First-principles data

r2SCAN predicts that VWSi4 (Cmmm) (-1% uniaxial strain along [100]) has a longest distance from V to its first shell of neighbours of 2.591 Å and a mean transverse strain of 0.121 %.
r2SCAN predicts that Ba2Na2CS (P-6m2) has an energy of formation of -0.29 eV/atom.
PBEsol gives a nanosheet of Hf2SnS6 (at the lattice parameters of Hf2TiS6) a mean distance to the nearest neighbour of 2.494 Å, a height between the outermost atoms of 3.239 Å and a mean distance from the Sn site to its 6 nearest neighbours of 2.550 Å.
SevenNet-0 (machine-learned potential) predicts that kesterite CZTSe has an energy of formation of -0.41 eV/atom. In experiments on it, the formation enthalpy is -391.91 kJ/mol (298 K, calorimetry from elements).
WC predicts that indium nitride (No. 216) has a volume of 15.9 Å³/atom. Measurements on InN (P63mc) find a volume of 15.39 Å³/atom (diffraction).
PBEsol predicts that InAl3N4 (No. 6) has a hole mass (harmonic mean over directions) of 0.695 m_e.
PBE+D3(BJ) predicts that WMoS2Se2 (No. 8) (under biaxial strain of +1% in the (100) plane) has a longest distance from Mo to its first shell of neighbours of 2.536 Å and a strain normal to the (100) plane of -0.367 %.
PET-OMat-S (machine-learned potential) predicts that TaNbCo4 (No. 187) (under biaxial strain of -1.6% in the (0001) plane) has a volume of 12.4 Å³/atom.